{"formula": "rock-salt TiN", "sg": "Fm-3m", "case": "(100) surface", "xc": "the study of adsorption in HSE06 (starting from r²SCAN's structures)", "energy of hydrogen adsorption with the Heyd–Scuseria–Ernzerhof (HSE06) functional [eV]": 0.13}
{"formula": "tetragonal tribarium diphosphide (Ba3P2)", "sg": "I-42d", "xc": "HSE", "theoretical band-gap energy [eV]": 0.7}
{"formula": "orthorhombic HfTa2Si6 (130)", "sg": "C222", "xc": "r²SCAN", "electron work function [eV]": 4.1}
{"formula": "monoclinic NiSnF4", "sg": "C2/c", "case": "ion: F, by: vacancy, directions: 1", "xc": "HSE06 (on a learned potential's structures, which DFT didn't relax again where its forces were small, with any size correction from that potential's own relaxations, and in HSE06's lattice)", "activation energy for fluorine migration by the vacancy mechanism along the most favourable path, calculated with HSE06 [eV]": 0.511}
{"formula": "monoclinic Li2In2SiSe6", "sg": "Cc", "xc": "HSE", "theoretical smallest direct gap [eV]": 2.44, "theoretical SOC-corrected band gap [eV]": 2.39, "measured": "band gap 2.54 eV (powder), optical gap 2.54 eV (at an unstated temperature)"}
{"formula": "monoclinic ScIn3N4 (10-1)", "sg": "Cm", "xc": "r²SCAN", "surface formation energy [J m⁻²]": 1.5}
{"formula": "tetragonal UPd5Al2", "sg": "I4/mmm", "xc": "r²SCAN", "mean atomic volume [Å³ per atom]": 16}
{"formula": "hexagonal Ta16SiC8As7", "sg": "P-6m2", "xc": "r²SCAN", "mean atomic volume [Å³ per atom]": 14}
{"formula": "orthorhombic LaRhCu (101)", "sg": "Pnma", "case": "slab: large", "xc": "RPBE", "RPBE adsorption energy of C [eV]": 1.87}
{"formula": "monoclinic FeCo4Al", "sg": "C2/m", "case": "neutral cobalt vacancy (V(Co))", "xc": "r²SCAN", "net magnetic moment of the vacancy supercell relative to the pristine supercell [μ_B]": -1.85}
{"formula": "rhombohedral HfTaC2", "sg": "R-3m", "xc": "r²SCAN", "enthalpy of formation [eV per atom]": -0.9}
{"formula": "triclinic Ca2Bi10O17", "sg": "P1", "case": "yttrium-for-calcium substitution (Y(Ca))", "xc": "the study of a defect in HSE06 (with r²SCAN+rVV10's lattice and size correction)", "HSE06 donor charge transition level below the conduction band minimum [eV]": 0.54, "acceptor transition level of the defect above the valence band maximum (HSE06) [eV]": 3.03, "HSE06 depth of the defect's deepest level from the nearer band edge [eV]": 0.54}
{"formula": "orthorhombic Ba3Al2Si2", "sg": "Immm", "xc": "r²SCAN", "incompressibility [GPa]": 37}
{"formula": "cubic Al4GeS4", "sg": "F-43m", "xc": "r²SCAN", "enthalpy of formation [eV per atom]": -0.9}
{"formula": "monoclinic Ba3Fe10SnO20", "sg": "C2/m", "xc": "r²SCAN+U", "theoretical band-gap energy [eV]": 2.8}
{"formula": "tetragonal Mg8In (301)", "sg": "I4/mmm", "xc": "r²SCAN", "surface formation energy [J m⁻²]": 0.6}